First-principles data

HSE06 gives tetragonal Ca2LiNTe (space group P4/mmm) a theoretical E_g of 1.34 eV. HSE06 predicts that PdPtAgGa (space group I4/mmm) (-2% biaxial strain in the (001) plane) has a mean atomic volume of 15.2 Å³/atom. LDA (VWN) gives hexagonal ZnMoN2 (zinc molybdenum nitride) (space group P6_3/mmc) (remark: doubtful: the gap is so narrow that the bands may be inverted) an electron effective mass m* of 0.50 m_0. revM11 predicts that Na2CaHfTe4 (space group P2/m) has a theoretical E_g of 5.28 eV. PBE0 predicts that delafossite AlCuO2 (space group R-3m) (biaxial ε_∥ = +1.5%, (10-10) plane) has a theoretical E_g of 4.04 eV. PET-OMAD-S (machine-learned potential) gives tetragonal Zn-Ti-Rh compound Zn3TiRh4 (space group P4/mmm) (remark: without LO-TO splitting) a highest-frequency Γ mode without LO–TO splitting of 273 cm-1. r²SCAN gives Sc3Pd2Ga (space group P4/mmm) (remark: doubtful: the average over energy may be far from the value at the Fermi level itself, and can even change the other way) an electronic density of states near the Fermi level (within about 0.2 eV) of 0.591 states/eV per atom. DD-RSH-CAM predicts that monoclinic Zn2MgPBr3 (space group Pm) has a theoretical E_g of 3.84 eV. PBEsol gives orthorhombic CuPtAsS2 (space group Cmc2_1) a mean atomic volume of 17.1 Å³/atom. When it is measured, the volume is 17.45 Å³/atom (diffraction). HSE06 gives LiCdPTe4 (space group I-4) a theoretical smallest direct gap of 1.931 eV. r²SCAN gives YZnIn2 (space group P4/mmm) a D_calc of 7.125 g cm⁻³, an average nearest-neighbor distance of 3.162 Å, a cell parameter a of 4.471 Å, a lattice parameter c of 4.476 Å and an Y-site bond length averaged over the 12 nearest neighbours of 3.163 Å. AM05 predicts that orthorhombic Nb-Ni compound Nb4Ni (space group Fmmm) has an electronic density of states near the Fermi level (within about 0.2 eV) of 1.015 states/eV per atom. HSE06+D3 gives AgHS (space group Aem2) (+0.75% biaxial strain in the (100) plane) a theoretical smallest direct gap of 3.621 eV, an energy relative to the unstrained structure of 0.104 meV atom⁻¹ and a direction-averaged in-plane stress σ_ip (positive for tension) of 0.140 GPa. MACE-MPA-0 (machine-learned potential) gives cubic Zr-Mo-Au compound Zr2MoAu (space group Fm-3m) (remark: without LO-TO splitting) a highest-frequency Γ mode without LO–TO splitting of 167 cm-1. r²SCAN predicts that orthorhombic Zr-V-Co compound ZrVCo (space group Imma) has an E_form of -0.17 eV atom⁻¹. LDA gives Ag2BiAsO6 (space group C2) (+2.4% uniaxial strain along [100]) a theoretical E_g of 0.00 eV. HSE06 predicts that zinc-blende CdTe (space group F-43m) (uniaxial strain ε = +1.6% along [110]) has a theoretical smallest direct gap of 1.445 eV, an energy relative to the unstrained structure of 1.144 meV atom⁻¹ and a uniaxial stress σ (positive in tension) of 0.648 GPa. As measured, unstrained CdTe (F-43m) has a band gap of 1.56 eV (bulk). PBEsol predicts that CaZrNb2B8 (space group Immm) has a lowest optical phonon frequency at Γ (imaginary shown as negative) of 187.3 cm-1. LDA (VWN) predicts that cubic Er3InN (erbium indium nitride) (space group Pm-3m) has a magnetic moment per atom of 1.57 Bohr magnetons per atom. PBE0-1/3 gives tetragonal Zn4MgSTe4 (space group I-4) a lowest optical phonon frequency at Γ (imaginary shown as negative) of 65.54 cm-1. r²SCAN gives monoclinic TaCu3SeS2Te (space group Cm) an E_form of -0.61 eV atom⁻¹. r²SCAN gives trigonal ZrMn2O6 (zirconium manganese oxide) (space group P-31m) (P = 7.5 GPa) (remark: not the ground state; without LO-TO splitting) a highest-frequency Γ mode without LO–TO splitting of 800 cm-1. rVV10 gives trigonal TiZrSe3Te (space group P3m1) a lowest optical phonon frequency at Γ (imaginary shown as negative) of 25.05 cm-1. MS1 gives hexagonal ZrTaCN (space group P6_3mc) a mean atomic volume of 11.8 Å³/atom. PBEsol+D3(BJ) gives tetragonal CaSn2As (calcium tin arsenide) (space group P4/mmm) (remark: doubtful: it includes the strain energy of another functional's geometry) an E_form of -0.51 eV atom⁻¹. r²SCAN gives L12 Pt3In (space group Pm-3m) (+1.6% biaxial strain in the (111) plane, other dimensions held) (remark: without LO-TO splitting) a highest-frequency Γ mode without LO–TO splitting of 168 cm-1. r²SCAN gives WTa5C6 (space group C222) a mean atomic volume of 13.7 Å³/atom. PET-OMAD-S (machine-learned potential) gives monoclinic Ta-Nb-Pt compound TaNbPt2 (space group C2/m) a Hill-averaged shear modulus G_H of 103.8 GPa, a Hill-averaged Young's modulus of 272.2 GPa, a highest Gamma-point phonon wavenumber of the calculated cell of 231.2 cm-1, an excess enthalpy over a mechanical mixture of Pmma NbPt and Pmma TaPt of -2.825 meV atom⁻¹, a Hill-averaged Poisson ratio of 0.311 and an aggregate compressional wave velocity V_P of 4.672 km s⁻¹. r²SCAN predicts that HfNF (space group R-3m) (remark: without LO-TO splitting) has a highest-frequency Γ mode without LO–TO splitting of 623 cm-1. MACE-MPA-0 (machine-learned potential) gives cubic NiMnCr4Se8 (nickel manganese chromium selenide) (space group F-43m) (remark: without LO-TO splitting) a highest-frequency Γ mode without LO–TO splitting of 252 cm-1. r²SCAN predicts that α-cristobalite SiO2 has a Hill-averaged shear modulus G_H of 42.22 GPa, a Hill-averaged Young's modulus of 63.79 GPa, an elastic stiffness constant C11 of 56.27 GPa, an elastic stiffness constant C12 of 5.41 GPa, an elastic stiffness constant C13 of -9.31 GPa and an elastic stiffness constant C33 of 45.71 GPa. When SiO2 (P41212) is measured, the shear modulus is 39.1 GPa (α-cristobalite, 298 K, isotropic average), the Young's modulus is 65.17 GPa (α-cristobalite, 298 K, isotropic aggregate average from single-crystal elastic constants), the C11 is 59.4 GPa (Brillouin scattering), the C12 is 3.8 GPa (single crystal, Brillouin scattering), the C13 is -4.4 GPa (Brillouin scattering) and the C33 is 42.4 GPa (single crystal, Brillouin scattering). WC predicts that cubic Sc-Ru-Ni compound Sc2RuNi (space group Fm-3m) has a lowest optical phonon frequency at Γ (imaginary shown as negative) of 161.3 cm-1.